{"compound": "GeSSe", "space_group": "P21/m, no. 11", "method": "r2SCAN+D3(BJ)", "remark": "doubtful", "density of states within about 0.2 eV of the Fermi level [states/eV per atom]": 0.053}
{"compound": "Ir2SbAsS2", "space_group": "P21, no. 4", "method": "PBEsol", "lattice constant a [Å]": 5.901, "lattice constant b [Å]": 5.901, "lattice constant c [Å]": 5.908, "density [g/cm³]": 10.42, "mean distance to the nearest neighbour [Å]": 2.394, "β of the conventional cell [°]": 91.38}
{"compound": "(11-20) NiAs-type CrTe surface", "system": "6.2 Å slab", "method": "WC", "density of states within about 0.4 eV of the Fermi level [states/eV per atom]": 0.433, "spin polarisation near the Fermi level [%]": 78.88, "largest spin moment on one atom [μB]": 4.274}
{"compound": "(001) rutile SnO2 surface", "system": "4.8 Å slab", "method": "r²SCAN", "remark": "doubtful: it includes the strain energy of another functional's geometry", "surface energy [J/m²]": 2.3}
{"compound": "CdZn3S4", "space_group": "P3m1", "system": "neutral Zn vacancy (site 1 of 3), 32-atom cell", "method": "PBE", "mean outward shift of the defect site's first shell of neighbours [Å]": -0.028, "largest shift of a host atom [Å]": 0.200}
{"compound": "ordered PtSSe0.5Te0.5", "space_group": "P3m1, no. 156", "system": "2D sheet, 3-layer slab", "method": "LDA", "remark": "doubtful", "work function [eV]": 5.5}
{"compound": "wurtzite ZnS", "space_group": "P63mc", "system": "(10-10) surface, 13.0 Å film", "method": "PBE", "electron affinity [eV]": 3.4, "observed": "ZnS (phase not stated): electron affinity = 3.9 eV (300 K)"}
{"compound": "perovskite LaScO3", "system": "neutral point defect V_O (5-fold site), pure-element reservoirs, 40-atom supercell", "method": "r²SCAN", "remark": "doubtful: it includes the strain energy of another functional's geometry", "formation energy [eV]": 6.9}
{"compound": "HfNbN2", "space_group": "P3m1, no. 156", "system": "neutral point defect V_N, periodic cell with 36 atoms", "method": "PBE", "density of states within about 0.4 eV of the Fermi level [states/eV per atom]": 0.370}
{"compound": "Ge5Si", "space_group": "P3m1, no. 156", "method": "RPBE", "remark": "doubtful: it includes the strain energy of another functional's geometry", "formation energy [eV per atom]": 0.0}
{"compound": "Nb4InC3", "space_group": "P63/mmc, no. 194", "method": "WC", "density of states within about 0.4 eV of the Fermi level [states/eV per atom]": 0.272}
{"compound": "Ag6NbVO8", "space_group": "C2, no. 5", "method": "PBEsol", "volume [Å³ per atom]": 14}
{"compound": "chalcopyrite CuGaSe2", "space_group": "I-42d", "system": "(110) surface, 4.0 Å film", "method": "PBE", "electron affinity [eV]": 3.8, "observed": "CuGaSe2 (I-42d): electron affinity = 4 eV"}
{"compound": "(010) marcasite-type FeP2 surface", "space_group": "Pnnm, no. 58", "system": "11.3 Å slab", "method": "r²SCAN", "remark": "doubtful", "ionization energy [eV]": 5.5}
{"compound": "ordered Ga0.8Al0.2Sb", "space_group": "Imm2, no. 44", "method": "PBE", "remark": "without LO-TO splitting", "highest zone-center phonon [cm⁻¹]": 306}
{"compound": "Hf3TaNb2N6", "space_group": "P3m1", "system": "Zr substituting for Hf (site 1 of 3), 1 in 12", "method": "r²SCAN", "density of states within about 0.4 eV of the Fermi level [states/eV per atom]": 0.291}
{"compound": "La2ZnTiO6", "space_group": "R-3", "system": "Ba substituting for La, 1 in 6", "method": "PBEsol", "lattice constant a [Å]": 5.612, "lattice constant c [Å]": 13.42, "mean distance from the doped site to its 3 nearest neighbours [Å]": 2.645, "change in volume per atom [%]": 0.815}
{"compound": "Bi2Te3", "space_group": "R-3m, no. 166", "system": "2D sheet, layer count 1", "method": "PBE+D3", "cleavage energy [J/m²]": 0.4}
{"compound": "Hf2TiSe6", "space_group": "C2/m, no. 12", "system": "2D sheet, 2-layer slab", "method": "PBE+D3(BJ)", "mean distance to the nearest neighbour [Å]": 2.606, "height between the outermost atoms [Å]": 9.283, "mean spacing of the layers [Å]": 6.035}
{"compound": "ordered W0.5Mo0.5Te2", "system": "2D sheet", "method": "PBEsol", "mean distance to the nearest neighbour [Å]": 2.702, "height between the outermost atoms [Å]": 3.612, "lattice constant a [Å]": 3.487, "lattice constant b [Å]": 6.038, "mean distance from Te to its 3 nearest neighbours [Å]": 2.704}
{"compound": "B2 HfCo", "space_group": "Pm-3m, no. 221", "method": "PBEsol", "remark": "not the ground state", "volume [Å³ per atom]": 15, "observed": "volume = 15.84 Å³/atom (diffraction)"}
{"compound": "NaAlGe", "space_group": "P4/nmm", "system": "Sn substituting for Ge, 1 in 8", "method": "PET-MAD-S 1.6 (machine-learned potential)", "substitution energy [eV]": 0.4}
{"compound": "(110) PdAsSe surface", "space_group": "P213, no. 198", "system": "8.6 Å slab", "method": "r²SCAN", "surface energy [J/m²]": 0.8}
{"compound": "Hf2TiS6", "space_group": "P-3m1", "system": "In substituting for Hf, 12.5% In", "method": "LDA", "calculated gap between filled and empty levels [eV]": 0.000}